[PBEsol] BaPb2As2 [P-3m1]: modulus of rigidity (Hill average) = 7.51 GPa, VRH Young's modulus = 21.10 GPa, elastic constant C11 = 56.19 GPa, elastic constant C12 = 51.44 GPa, elastic constant C13 = 26.10 GPa, elastic constant C33 = 37.80 GPa
[Tersoff (force field)] wurtzite ZnO, +0.75% axial strain in the [0001] direction (remark: without LO-TO splitting): maximum zone-center phonon frequency (no LO-TO splitting) = 661 cm-1; vs observed: ZnO (P63mc): highest zone-centre phonon 552 cm⁻¹ (the silent B1 mode, at 10 K, by inelastic neutron scattering, on a single crystal)
[PET-OMat-S (machine-learned potential)] trigonal HgCdSe₂ [P3m1]: V/N = 30.4 Å3/atom
[HSE06] wurtzite AlN: calculated bandgap = 5.56 eV; vs observed: band gap 6.2 eV (2H, direct)
[EAM (force field)] tetragonal Al₂NiCo [P4/mmm]: V/N = 11.5 Å3/atom
[PET-OMAD-S (machine-learned potential)] alpha-Ta₂C (remark: without LO-TO splitting): maximum zone-center phonon frequency (no LO-TO splitting) = 671 cm-1
[rev-vdW-DF2] trigonal AlCuAg₂ [P3m1]: V/N = 15.5 Å3/atom
[PBEsol] zinc-blende CdSe [F-43m]: a-axis length = 6.082 angstrom, crystal density = 5.650 g/cm^3, avg. NN distance rNN = 2.634 angstrom, shortest bond length from Se to its first coordination sphere = 2.634 angstrom, distance from selenium to the furthest atom in its first coordination sphere = 2.634 angstrom; vs observed: a = 6.05 Å (β (cubic)), density 5.74 g/cm³ (zincblende, 300 K)